{"compound": "BaSi2 (barium silicide)", "space_group": "P6/mmm", "system": "uniaxial [1-100] strain of -1%", "lab value": "unstrained BaSi2 (P6/mmm): volume 26.87 Å³/atom (diffraction)", "method": "MACE-MPA-0 (machine-learned potential)", "volume [Å³ per atom]": 26}
{"compound": "Al2GaNi2", "space_group": "P3m1", "method": "PBEsol", "volume [Å³ per atom]": 13}